Crystal & Symmetry & Case & Functional & Atomic volume [Å3/atom] & measured \\
\hline
TiNi4Ga3 & I4/mmm & - & r²SCAN & 12 & - \\
C13H16Ru & #2 & P = 8 GPa & SCAN+rVV10 & 6 & C13H16Ru (P-1) at ambient pressure: volume 8.54 Å³/atom (100 K, diffraction) \\
CCaO3 & #155 & - & PBEsol & 12 & CCaO3 (R-3c): volume 12.20 Å³/atom (diffraction) \\
CoNb & #221 & - & MS1 & 15 & - \\
GaN & #42 & - & rVV10 & 14 & GaN (P63mc): volume 11.52 Å³/atom (diffraction) \\
Al2Ca2O5 & #71 & - & MACE-MPA-0 (machine-learned potential) & 18 & - \\
Nd2MnReGe2 & P-4m2 & - & PET-OMat-S (machine-learned potential) & 21 & - \\
Cs2Zn2SbP & P-6m2 & P-6m2 order with 50% unlike pairs & r²SCAN & 32 & - \\
C4Br2F6Te & C2/c & at 4.5 GPa & r²SCAN+rVV10 & 14 & - \\
MoPtS6V & #8 & - & rev-vdW-DF2 & 17 & - \\
C20H20F6O4PS12 & #2 & uniaxial strain ε = +0.75% along [010] & rVV10 & 12 & unstrained C20H20F6O4PS12 (P-1): volume 12.20 Å³/atom (293 K, diffraction) \\
AuS3Ta & #63 & P = 4 GPa & PBEsol & 17 & - \\
Bi2Hf3P2Zr & #156 & - & r²SCAN+SOC & 21 & - \\
PRu & #71 & - & PET-MAD-S 1.6 (machine-learned potential) & 13 & - \\
CoPd3 & Pmmn & - & PBEsol & 14 & - \\
SSb2Sr4 & #139 & - & SevenNet-l3i5 (machine-learned potential) & 37 & - \\